- MnPb₂ (I4/mcm): PBEsol (remark: not the ground state) net magnetic moment μ 1.06 μB/atom
- Cr₂NbVO₈ (Pmmm), in the Ti₂NbVO₈ lattice: BLYP net magnetic moment μ 0.50 μB/atom
- NaLiMnS2 (Cm): PBEsol net magnetic moment μ 0.00 μB/atom
- Ni₅O₈ (F4̄3m): r2SCAN+rVV10 (remark: doubtful) net magnetic moment μ 0.00 μB/atom
- gamma′-trinickel aluminide (Pm3̄m): BEEF-vdW net magnetic moment μ 0.18 μB/atom [lab value: net moment 0.0563 μB/atom (at a low temperature)]
- Ni₃Pt₄Cu (P4/mmm), uniaxially strained by +2% along [001]: r2SCAN net magnetic moment μ 0.52 μB/atom
- Mg2Fe3Ge (R-3m): r2SCAN net magnetic moment μ 1.08 μB/atom
- CoGa2O6 (Pnnm), spins ferromagnetic: PBEsol net magnetic moment μ 0.33 μB/atom